compound; space group; system; method; remark; result; measured
Hg1 Mg1 Se1 Te1; P3m1; -; DFT-r2SCAN; -; cell volume per atom 31 Å3/atom; -
Ge1 Mn3; I4/mmm; -; RPA@PBEsol; doubtful: it includes the strain energy of another functional's geometry; E_form -0.2 eV atom⁻¹; -
Al7 P1 Sb6; I-4m2; -; PET-OMat-S (machine-learned potential); -; incompressibility 52 GPa; -
Y3Si7; Cmmm; -; PET-MAD-S 1.6 (machine-learned potential); -; cell volume per atom 19 Å3/atom; -
Ru1 Si1 Ti1; Pnma; -2% strain applied along the [010] axis; DFT-PBEsol; doubtful: the average over energy may be far from the value at the Fermi level itself, and can even change the other way; mean density of states in a window of roughly ±0.4 eV centred on EF 0.631 states/eV per atom; -
Cd2 Pb4 Se3 Te3; Cm; pressure: 4.5 GPa; DFT-r2SCAN; -; cell volume per atom 28 Å3/atom; -
Ru2NiAl; Fm-3m; +0.5% biaxial strain in the (001) plane; DFT (LDA); -; "mean density of states in a window of roughly ±0.2 eV centred on EF 1.150 states/eV per atom; Fermi velocity averaged over the Fermi surface 2.731 10⁵ m/s"; -
CrV2MoO6; R3; -; MS0; doubtful; computed band-gap energy 0.0 eV; -
NiAlCl6; C2/m; -; r2SCAN+rVV10; -; "shortest Ni nearest-neighbour distance 2.209 angstrom; maximum first-shell bond length around nickel 2.350 angstrom"; -
As1 Ba1 La1 Ni1 O6; Cm; -; PBEsol+DMFT; -; computed band-gap energy 3.0 eV; -
Al2 C2 Mo1 Nb3; P3m1; -; DFT-HSE06; -; lowest ω_opt(Γ) (< 0 if imaginary) 86.88 cm^-1; -
SrAg2Te2; C2/c; -; r2SCAN+SOC; doubtful: it includes the strain energy of another functional's geometry; E_form -0.8 eV atom⁻¹; -
C31H19N3; Cc; pressure: 4.5 GPa; PET-OMat-S+D3(BJ) (machine-learned potential); -; cell volume per atom 8 Å3/atom; C31H19N3 (Cc) at ambient pressure: volume 10.31 Å³/atom (102 K, diffraction)
S6 Se2 Ti1 Zr3; R-3m; -; DFT-r2SCAN; -; cell volume per atom 24 Å3/atom; -
WV2C; Cmcm; -; DFT-PBEsol; -; E_form -0.3 eV atom⁻¹; -
Ti2CoAl5; P4/mmm; -; DFT (LDA); doubtful: the smearing may have much effect on the result; largest local spin magnetic moment μ_spin 0.000 μ_B; -